Task: estimate the PBEsol result for Fe$_{6}$PtNi (P4/mmm) (P4/mmm order with 67% unlike pairs).
Answer: spin polarization near the Fermi level -52.35 % and largest atomic spin magnetic moment 2.757 Bohr magnetons

Q: What does HSEsol give for Ru3RhCo6 (P3m1) (+3% uniaxial strain along [1-100])?
A: The spin polarization near the Fermi level is -15.90 % and the largest atomic spin magnetic moment is 2.204 Bohr magnetons.

Q: What does PBEsol give for Rh3Co5 (Pmm2)?
A: The spin polarization near the Fermi level is 1.57 % and the largest atomic spin magnetic moment is 1.770 Bohr magnetons.

Task: estimate the GAM result for FeBiO (R$\bar{3}$m) (remark: doubtful).
Answer: spin polarization near the Fermi level -65.53 %

Task: estimate the r²SCAN result for CoPt$_{7}$ (Fm$\bar{3}$m) (+2% biaxial strain in the (001) plane).
Answer: spin polarization near the Fermi level -16.75 %, largest atomic spin magnetic moment 2.376 Bohr magnetons, μ$_{orb}$ of the most magnetic element 0.051 Bohr magnetons, strain energy E$_{s}$ 10.05 meV atom⁻¹ and mean in-plane stress σ$_{∥}$ (positive = tensile) 5.150 GPa

Q: What does r²SCAN give for La$_{2}$Fe$_{2}$O$_{3}$S$_{2}$ (I4/mmm) (-1.2% uniaxial strain along [110])?
A: The spin polarization near the Fermi level is -99.74 %, the largest atomic spin magnetic moment is 3.542 Bohr magnetons, the strain energy E$_{s}$ is 1.254 meV atom⁻¹ and the σ$_{uniaxial}$ (tensile > 0) is -2.018 GPa.
As measured, unstrained La2Fe2O3S2 (anti-Sr2MnO2Mn2Sb2 type, tetragonal, I4/mmm) has an ordered moment of 3.3 μB (for Fe, 1.8 K, neutron powder diffraction).

Q: What does mBEEF give for TiNi7 (P-6m2)?
A: The spin polarization near the Fermi level is -63.49 % and the largest atomic spin magnetic moment is 0.741 Bohr magnetons.

Task: estimate the r²SCAN+rVV10 result for Hf$_{3}$FeIr$_{2}$ (P4/mmm).
Answer: spin polarization near the Fermi level 29.66 % and largest atomic spin magnetic moment 1.686 Bohr magnetons

Q: What does LDA give for Sc$_{4}$IrCo (P4/mmm)?
A: The spin polarization near the Fermi level is 3.57 %, the largest atomic spin magnetic moment is 0.344 Bohr magnetons, the MAE per atom (> 0 for easy axis) is -0.001 meV atom⁻¹, the MAE per unit volume (positive for easy-axis anisotropy) is -0.012 MJ/m³ and the μ$_{orb}$ of the most magnetic element is 0.017 Bohr magnetons.

Q: What does rev-vdW-DF2 give for Sr$_{2}$VNbO$_{6}$ (C2/m) (spins ferromagnetic) (remark: doubtful)?
A: The spin polarization near the Fermi level is 35.19 % and the largest atomic spin magnetic moment is 0.705 Bohr magnetons.

Task: estimate the PBEsol result for DyInCu3Au (R3m).
Answer: spin polarization near the Fermi level -84.37 % and largest atomic spin magnetic moment 4.644 Bohr magnetons

Task: estimate the PBEsol result for Sc$_{3}$Fe$_{2}$Co$_{6}$Ni (R$\bar{3}$m).
Answer: spin polarization near the Fermi level -36.55 % and largest atomic spin magnetic moment 2.149 Bohr magnetons

Task: estimate the r²SCAN+rVV10 result for V$_{2}$Pt$_{2}$Se$_{5}$Te$_{3}$ (P3m1).
Answer: spin polarization near the Fermi level 65.29 % and largest atomic spin magnetic moment 1.680 Bohr magnetons

Task: estimate the r²SCAN result for NaVS2 (R3m) (-1% uniaxial strain along [11-20]) (remark: not the ground state).
Answer: spin polarization near the Fermi level 100 %

Task: estimate the r²SCAN result for MnCo$_{3}$Ga$_{2}$ (P$\bar{3}$m1) (remark: doubtful).
Answer: spin polarization near the Fermi level 18.90 %

Task: estimate the PBEsol result for CaOsF$_{6}$ (R$\bar{3}$m).
Answer: spin polarization near the Fermi level -100 % and largest atomic spin magnetic moment 1.136 Bohr magnetons

Task: estimate the r²SCAN result for CeYAu$_{4}$In$_{2}$ (P4/mmm).
Answer: spin polarization near the Fermi level 23.92 %

Q: What does LDA give for Mn$_{5}$Fe$_{2}$Co$_{3}$ (P4/mmm)?
A: The spin polarization near the Fermi level is 76.57 % and the largest atomic spin magnetic moment is 2.841 Bohr magnetons.

Task: estimate the r²SCAN+D3(BJ) result for V$_{3}$S$_{2}$Se$_{4}$ (P3m1) (on the lattice of Mo3S2Se4) (remark: doubtful).
Answer: spin polarization near the Fermi level -3.12 %

Task: estimate the r²SCAN result for CoCu$_{4}$In (F$\bar{4}$3m) (+0.8% biaxial strain in the (001) plane) (remark: doubtful: the cells may be in different spin or electronic states, so their differences needn't come from the stated change).
Answer: spin polarization near the Fermi level -53.74 %, largest atomic spin magnetic moment 1.929 Bohr magnetons, strain energy E$_{s}$ -15.74 meV atom⁻¹ and mean in-plane stress σ$_{∥}$ (positive = tensile) 0.395 GPa

Task: estimate the r²SCAN result for rock-salt chromium monocarbide (-1% biaxial strain in the (001) plane) (remark: doubtful).
Answer: spin polarization near the Fermi level 71.21 %, largest atomic spin magnetic moment 2.170 Bohr magnetons, strain energy E$_{s}$ 2.279 meV atom⁻¹ and mean in-plane stress σ$_{∥}$ (positive = tensile) -4.085 GPa

Task: estimate the LDA result for ZrVS$_{2}$Se$_{2}$ (P$\bar{3}$m1).
Answer: spin polarization near the Fermi level 33.14 % and largest atomic spin magnetic moment 0.935 Bohr magnetons

Q: What does OFR2 give for Ba$_{3}$Ni$_{2}$O$_{6}$ (I4/mmm)?
A: The spin polarization near the Fermi level is 21.48 % and the largest atomic spin magnetic moment is 0.762 Bohr magnetons.

Q: What does LDA give for NbCo$_{3}$Ge$_{2}$ (P4/mmm) (remark: doubtful: the smearing may have much effect on the result)?
A: The spin polarization near the Fermi level is -2.29 % and the largest atomic spin magnetic moment is 0.147 Bohr magnetons.